At the rev-vdW-DF2 level, trigonal HfZrSe4 in #164 shows a lattice constant a of 3.751 Å, a lattice parameter c of 24.61 Å, a crystallographic density Dx of 6.486 g/cc and an average nearest-neighbour interatomic distance of 2.685 Å.

According to HSE06@PBE, tetragonal Ba2S3 in #109 has a calculated Eg of 2.55 eV.

At the WC level, hexagonal TaVC2 in #187 (remark: doubtful: it includes the strain energy of another functional's geometry) shows an enthalpy of formation of -0.41 eV atom⁻¹.

At the DFT (PBEsol) level, In3Ag5O4 in Cm shows an Ag-site bond length averaged over the 2 nearest neighbours of 2.066 Å.

At the DFT (LDA) level, WMoCSi in P3m1 shows an enthalpy of formation of -0.12 eV atom⁻¹.

According to MACE-MPA-0 (machine-learned potential), monoclinic In4SiO8 in #12 (at 4.5 gigapascals) has a mean atomic volume of 12.8 Å³/atom.

At the vdW-DF2 level, trigonal Hg8S7Se in #156 shows a mean atomic volume of 28.3 Å³/atom.

At the DFT (r2SCAN) level, orthorhombic CdZnSSe in #25 shows a bulk modulus of 64 GPa.

According to DFT (PBE), tetragonal SrHfO3 in I4/mcm (-2.4% biaxial strain in the (001) plane) has an average in-plane stress (tensile positive) of -7.702 GPa.

According to GFN1-xTB (tight binding), rhombohedral bismuth telluride (Bi2Te3) in #166 ((0001)-plane biaxial strain: -1.2%) (remark: without LO-TO splitting) has a highest optical phonon frequency at Γ of 179 cm^-1. As measured, unstrained Bi2Te3 (rhombohedral, R-3m) has a highest zone-centre phonon of 133 cm⁻¹ (300 K, Raman).

At the DFT (LDA) level, rhombohedral HfWVC2 in #160 shows a mean density of states in a window of roughly ±0.2 eV centred on EF of 0.324 states/eV per atom.

According to PET-OMat-S (machine-learned potential), an isolated sheet of TaSn3Se8 (under an in-plane biaxial strain of +3%) has an elastic strain energy of 15.49 meV atom⁻¹ and a mean in-plane 2D stress (positive = tensile) of 1.787 N/m.

At the SevenNet-l3i5+D3(BJ) (machine-learned potential) level, β-quartz germanium dioxide shows a mean atomic volume of 16.5 Å³/atom. As measured, GeO2 (P42/mnm) has a volume of 9.26 Å³/atom (diffraction).

According to GFN1-xTB (tight binding), Ga4PAs2Sb in P3m1 (remark: without LO-TO splitting) has a highest optical phonon frequency at Γ of 310 cm^-1.

According to DFT (PBE), rock-salt MgSe in Fm-3m (-1.2% biaxial strain in the (111) plane) has a calculated Eg of 1.72 eV. Experimentally, unstrained MgSe (zincblende, F-43m) has a band gap of 4.0 eV.

At the r2SCAN+rVV10 level, tetragonal NbCo2Ru in #123 shows a calculated Eg of 0.00 eV.

According to DFT (LDA), trigonal Ga3AlAs4 in #156 (+3.6% strain along [0001], no Poisson relaxation) has an elastic strain energy of 13.71 meV atom⁻¹ and a uniaxial stress σ (positive in tension) of 5.318 GPa.

At the MACE-MPA-0 (machine-learned potential) level, Mn2Co3Pt3 in P-4m2 shows a bulk modulus of 203 GPa.

At the DFT (PBEsol) level, rhombohedral BaPbS2 in #166 (-2% axial strain in the [11-20] direction) shows an electron effective mass m* of 0.26 m0.

At the DFT (PBE) level, orthorhombic titanium orthosilicate (TiSiO4) in #65 shows an electron effective mass m* of 0.83 m0.

At the DFT (PBE) level, anti-Ruddlesden–Popper Ca4As2O shows an εs of 29.9.

At the DFT (PBEsol) level, orthorhombic TiTaSiGe in #47 ((010)-plane biaxial strain: -3%) shows a mean density of states in a window of roughly ±0.2 eV centred on EF of 0.445 states/eV per atom.

At the DFT (PBE) level, L12 MnPt3 in #221 (at 6 gigapascals) shows a mean density of states in a window of roughly ±0.2 eV centred on EF of 0.786 states/eV per atom, an average band velocity magnitude at EF of 4.180 10⁵ m/s, a spin polarization near EF of 30.22 % and a max. atomic spin moment ms of 3.700 μ_B. As measured, MnPt3 (Cu3Au type, Pm-3m) at ambient pressure has an ordered moment of 3.6 μB (for Mn, 77 K, atomically ordered).

At the SevenNet-l3i5 (machine-learned potential) level, Al3As2Sb in P3m1 shows a G_Hill of 26.66 GPa, a Young's modulus E in the Hill approximation of 69.38 GPa, a C11 of 95.61 GPa, a C12 of 37.94 GPa, a C13 of 38.15 GPa and a C33 of 103.7 GPa.

According to PET-OMAD-S (machine-learned potential), trigonal GeSi3C3Sn in #156 has a mean atomic volume of 13.9 Å³/atom.

According to DFT (LDA), tetragonal magnesium titanate (MgTiO3) in #99 (at 15 gigapascals) (remark: doubtful) has an electron effective mass m* of 0.70 m0.

According to DFT (PBEsol), rhombohedral BiRuO3 in #161 (+1.2% axial strain in the [0001] direction) has a mean atomic volume of 11.9 Å³/atom.

At the MACE-MPA-0 (machine-learned potential) level, tetragonal Sr2HfNbO6 in #123 shows a lowest zone-center optical phonon frequency (negative if imaginary) of -44.12 cm^-1.

According to DFT (PBE), macedonite (lead titanate) ((001)-plane biaxial strain: +1%) (remark: doubtful: it relaxed to a cell whose proportions differ from the given one's by over 8%) has an electron effective mass m* of 1.02 m0.

At the DFT (PBE) level, AlB2-type hafnium diboride in #191 shows a bulk modulus of 253 GPa. Measurements on it find a bulk modulus of 222 GPa.

According to DFT (PBEsol), ZrGeO4 in P4/nbm has a bulk modulus of 233 GPa. Measurements on ZrGeO4 (I41/a) find a bulk modulus of 238 GPa.

According to PBE+D3(BJ), monoclinic TaPtSe4 in #12 (at 2 gigapascals) has a lattice constant a of 12.80 Å, a lattice parameter b of 3.588 Å, a lattice parameter c of 6.189 Å, a crystallographic density Dx of 9.230 g/cc, an average nearest-neighbour interatomic distance of 2.549 Å and a shortest bond length from Ta to its first coordination sphere of 2.566 Å.